Computed values

[PET-OMat-S (machine-learned potential)] Ga3Al2N5 (space group I-4m2) (remark: without LO-TO splitting): top zone-centre optical mode = 761 1/cm
[r²SCAN] delta-Al3Ni2, applied [0001]–[11-20] shear of +0.75% (remark: without LO-TO splitting): top zone-centre optical mode = 389 1/cm
[HSE12] BaNi2P2 (space group I4/mmm) (remark: doubtful: it relaxed to a cell whose proportions differ from the given one's by over 8%; without LO-TO splitting): top zone-centre optical mode = 347 1/cm
[r²SCAN] cubic Laves phase NbCr2, under uniaxial strain of +1.6% in the [001] direction, other dimensions fixed (remark: without LO-TO splitting): top zone-centre optical mode = 396 1/cm
[r²SCAN] Ca2SeTe (space group P4/mmm) (remark: without LO-TO splitting): top zone-centre optical mode = 212 1/cm
[r²SCAN] IrGe2 (space group Pnnm) (remark: without LO-TO splitting): top zone-centre optical mode = 269 1/cm
[r²SCAN] Li7TaO6 (space group R3), [0001] axis strained uniaxially by -1.2% (remark: without LO-TO splitting): top zone-centre optical mode = 761 1/cm
[PBEsol] Ag2SnS2Se (space group Cmc21) (remark: without LO-TO splitting): top zone-centre optical mode = 347 1/cm
[PBEsol] In2Al3As3P2 (space group R3m), at 3 GPa (remark: without LO-TO splitting): top zone-centre optical mode = 461 1/cm
[HISS] MgVO3 (space group Cmcm), +0.8% biaxial strain in the (100) plane (remark: without LO-TO splitting): top zone-centre optical mode = 1035 1/cm
[HSE06] LuScSe2 (space group R3m) (remark: without LO-TO splitting): top zone-centre optical mode = 257 1/cm
[PBEsol] Ca2Mg2Au4AlGa (space group C222) (remark: without LO-TO splitting): top zone-centre optical mode = 323 1/cm
[PET-OMAD-S (machine-learned potential)] In4As3Sb (space group R3m), (0001) in-plane biaxial strain of -1.5% (remark: without LO-TO splitting): top zone-centre optical mode = 215 1/cm
[PBEsol] Rb2ZnGeSe4 (space group I-42m) (remark: without LO-TO splitting): top zone-centre optical mode = 278 1/cm
[PBEsol] Pb6SnSe7 (space group I4/mmm) (remark: without LO-TO splitting): top zone-centre optical mode = 147 1/cm
[spline MEAM (force field)] open-framework Si (Si24), [010] axis strained uniaxially by -1.6% (remark: without LO-TO splitting): top zone-centre optical mode = 650 1/cm [measured: unstrained Si (diamond cubic, Fd-3m): highest zone-centre phonon 520 cm⁻¹ (single crystal, micro-Raman)]